Computed values

- β-GaSe: HSE06+D3 theoretical bandgap energy 1.95 eV [experimental value: band gap 1.98 eV (295 K, optical absorption)]
- SnMg6O8 (Fm-3m), +1.5% biaxial strain parallel to (001), zero out-of-plane strain: r²SCAN0 theoretical bandgap energy 6.57 eV
- μ-Co6Ta7, biaxially strained by -1% in the (0001) plane: DFT (r2SCAN) theoretical bandgap energy 0.00 eV
- C4H4I2HgN2 (C2/c): r²SCAN+D3(BJ) theoretical bandgap energy 2.15 eV
- Pd2Co5 (C2/m), keeping the Co5Ni2 lattice: DFT-PBEsol theoretical bandgap energy 0.00 eV
- Na5PO4Te (P4/nmm), keeping the Ag5PO4Te lattice: HSEsol+SOC theoretical bandgap energy 4.13 eV
- LaNa2BiS4 (P2/m), on the lattice of LaAg2BiS4: DFT (r2SCAN) theoretical bandgap energy 2.10 eV
- OsMnSi2 (P21), external pressure of 6 GPa: DFT (r2SCAN) theoretical bandgap energy 0.00 eV